{"formula": "Li7BiO6", "sg": "R3", "xc": "r²SCAN+SOC", "computed smallest direct gap [eV]": 2.871}
{"formula": "Be₄I₅Br₃", "sg": "No. 1", "case": "1 GPa", "xc": "PBE+D3(BJ)", "computed smallest direct gap [eV]": 4.024}
{"formula": "Ga2PAs", "sg": "Cm", "case": "+4.5% biaxial strain in the (001) plane, other dimensions held", "xc": "PBE", "remark": "doubtful: the gap is so narrow that the bands may be crossed or inverted", "computed smallest direct gap [eV]": 0.101, "lab value": "GaP0.5As0.5 (alloy, F-43m): smallest direct gap = 2.04 eV (polycrystal, 1e+17 carriers per cm³, 300 K, electroreflectance)"}
{"formula": "GeSi₂", "sg": "No. 8", "case": "+1.6% uniaxial strain parallel to [010]", "xc": "B3LYP", "remark": "doubtful: the step to a band edge, which was taken from another method's bands, may not hold here", "computed smallest direct gap [eV]": 1.448}
{"formula": "W3MoS6Se2", "sg": "P3m1", "xc": "PBE", "computed smallest direct gap [eV]": 1.087}
{"formula": "2H-copper indium oxide", "xc": "HSE03", "computed smallest direct gap [eV]": 2.370}
{"formula": "Mg₄AsI₅", "sg": "No. 189", "xc": "PBE0", "computed smallest direct gap [eV]": 2.824}
{"formula": "GeSiO₄", "sg": "No. 5", "case": "(001) in-plane biaxial strain of -3.6%, no out-of-plane cell relaxation", "xc": "HSE06@PBE", "computed smallest direct gap [eV]": 6.212}
{"formula": "perovskite barium tin oxide", "xc": "GW (G₀W₀@LDA)", "computed smallest direct gap [eV]": 2.725, "lab value": "smallest direct gap = 3.57 eV (cubic perovskite, single crystal, 300 K, STEM-EELS)"}
{"formula": "In₂Al₃BN₆", "sg": "No. 156", "xc": "LAK", "computed smallest direct gap [eV]": 0.671}
{"formula": "Hf₅S₆Se₄", "sg": "No. 156", "case": "under biaxial strain of +2% in the (0001) plane", "xc": "r²SCAN+rVV10", "computed smallest direct gap [eV]": 1.412}
{"formula": "B8N7As", "sg": "Fmm2", "xc": "PBE0@PBE", "computed smallest direct gap [eV]": 3.650}